Simulation summary

r²SCAN predicts that the (001) surface plane of natroxalate (NaCO2) (d_slab = 15.6 Å) (remark: doubtful) has an electron work function of 4.5 eV. optB88-vdW predicts that the (100) surface plane of Ag2CuSn (No. 31) (d_slab = 4.6 Å) has an electron work function of 4.5 eV. PBE+D3(BJ) gives Si3As4 (No. 215) an atomic volume of 21 Å³/atom. LDA gives the (010) surface plane of PtPd3Ni2Si3 (No. 38) (d_slab = 5.3 Å) an electron work function of 4.8 eV. PBE0@PBE gives a (001)-oriented slab of SnSe (thickness ~12 Å, S replacing the outermost Se atoms) an electron affinity of 3.1 eV. r²SCAN gives a neutral missing F atom (next to 1 Sn) in ordered Tl2Ge0.5Sn0.5F6 (No. 164) (vs. pure elements, 36 atoms/cell) a defect formation enthalpy ΔH_f of 4.7 eV. r²SCAN predicts that alpha-PbF2 (No. 62) has an atomic volume of 16 Å³/atom. Experiment gives it a volume of 15.91 Å³/atom (diffraction). GGA-PBEsol predicts that the (111) surface plane of Pd (d_slab = 11.4 Å) has an electron work function of 5.4 eV. Experimentally, it has a work function of 5.67 eV ((111) face, from a review of measurements). GGA-PBE predicts that VPtNi (No. 44) has a density of states within about 0.2 eV of the Fermi energy of 0.841 states/eV per atom and a Fermi velocity averaged over the Fermi surface of 3.464 10⁵ m/s. optB88-vdW gives the (100) surface plane of ordered Si2.5Ge1.5C (No. 119) (d_slab = 7.2 Å) (remark: doubtful: it includes the strain energy of another functional's geometry) a surface energy of 1.2 J/m². LAK predicts that Zr-site Sc (site 1 of 2) in ordered ZrTa0.5Nb0.5N2 (No. 25) (12.5% Sc substitution) has a density of states within about 0.4 eV of the Fermi energy of 0.327 states/eV per atom. GGA-PBEsol predicts that the (100) surface of HfTiCu2Ge2 (I4mm) (7.4 Å film) has a density of states within about 0.2 eV of the Fermi energy of 0.624 states/eV per atom. LDA gives BaSrTe2O6 (Pm) (remark: doubtful) a reciprocal of the direction-averaged inverse hole effective mass of 0.837 m₀. LDA gives the (010) surface plane of ordered In0.25Ga0.25Al0.5N (No. 8) (d_slab = 4.8 Å) an electron affinity of 4.5 eV. r²SCAN gives the (100) surface of CdBiS2Br (C2/m) (13.3 Å film) an electron affinity of 4.2 eV. optB86b-vdW predicts that the (001) surface plane of Ru2Si (No. 62) (d_slab = 7.4 Å) has an electron work function of 4.8 eV.